We ran r²SCAN+rVV10 on CsY2AsTe2 in P-3m1 and found that its average volume per atom is 33.2 A^3/atom. When O vacancy in Ca2HfO4 in Pmc21 is calculated with the study of a defect in HSE06 (with r²SCAN's lattice and size correction), the donor level below the CBM (HSE06) is 1.85 eV and the HSE06-calculated depth ΔE of the deepest defect level from the closer of Ec and Ev is 2.65 eV. When indium(III) molybdate (In₂Mo₃O₁₂) in C2/c is calculated with r²SCAN, the compression modulus is 39 GPa. We ran an estimate of Ce³⁺'s light (PBEsol ΔSCF and a learned potential's force constants) on Cs₂NaGdH₄F₂ in I4/mmm and found that its Ce(III) luminescence Stokes shift (est.) is 0.27 eV and its est. emission FWHM per band (Ce³⁺ doublet, 300 K) is 304 meV. When the lithium magnesium aluminum phosphide LiMgAlP₂ in Pna2₁ is calculated with r²SCAN, the compression modulus is 60 GPa. When the (132) surface of thortveitite-type In2Ge2O7 in C2/m is calculated with r²SCAN, the E_surf is 1.18 J/m2. When intermetallic IrCu in P3̄m1 is calculated with r²SCAN, the total magnetic moment per atom is 0.00 μB/atom. When ScIn(BO₃)₂ in R3̄ is calculated with r²SCAN, the formation energy from the elements is -2.78 eV per atom. When the copper beryllium aluminum oxide CuBe₄AlO₆ in P6₃/mmc is calculated with r²SCAN+U, the compression modulus is 211 GPa. We ran PBEsol on an intermetallic HfRe(111) slab in Fd3̄m and found that its E_vac − EF is 3.22 eV. When ordered Hf₀.₅Zr₀.₅I₄ in P2 is calculated with r²SCAN, the shear modulus G is 4 GPa and the E-modulus is 10 GPa. When interstitial Au in CaZnO2 in R-3m is calculated with r²SCAN, against HSE06's band edges, the defect donor level below the conduction band edge is 0.45 eV, the defect acceptor level above the valence band edge is 4.02 eV and the ionization energy of the deepest defect level, measured from the nearer band edge is 1.15 eV. When TlHo3(AsO4)4 in P-4m2 is calculated with r²SCAN+rVV10 (remark: 4f moments left out), the total magnetic moment per atom is 0.00 μB/atom. We ran HSE06 on lutetium orthoaluminate (LuAlO₃) in P6₃/mmc and found that its computed bandgap is 5.30 eV. We ran r²SCAN+rVV10 on NpB₆O₁₂ in C2/c (remark: the magnetic order is undecided) and found that its total magnetic moment per atom is 0.05 μB/atom. We ran r²SCAN on Ni2GeAs in P-6m2 and found that its computed bandgap is 0.00 eV. When ordered Mg₀.₅Cd₀.₂₅Zn₀.₂₅S in Pmn2₁ is calculated with r²SCAN, the compression modulus is 64 GPa. When a SrCa₂SiO₅(100) slab in I4/mcm is calculated with r²SCAN, the r2SCAN energy change on adsorption of CH₄ without dissociation is -0.26 eV. When an ordered Ba₀.₂₅Sr₀.₇₅Ni(0001) slab in P3m1 is calculated with r²SCAN, the E_surf is 0.28 J/m2. When the rubidium strontium oxide Rb₂SrO₂ in R3̄m is calculated with HSE06, the computed bandgap is 0.89 eV. When a (100) slab of magnesium zirconium arsenide MgZrAs₂ in I4₁/amd is calculated with r²SCAN, the E_surf is 0.54 J/m2. We ran r²SCAN+rVV10 on La6Ge6V5S22 in P-1 and found that its exfoliation energy (E_exf) is 33.7 meV Å⁻² and its non-dispersion part of the exfoliation energy is 15.0 meV Å⁻². We ran HSEsol on NiAs-type MgS in P63/mmc and found that its total magnetic moment per atom is 0.00 μB/atom. When intermetallic TiPt₁₂In₃ in P4/mmm is calculated with r²SCAN, the density is 17.86 g cm⁻³, the energy relative to competing phases is 0 meV/atom, the cohesive energy is 5.58 eV per atom and the DOS at EF is 0.68 per eV per atom.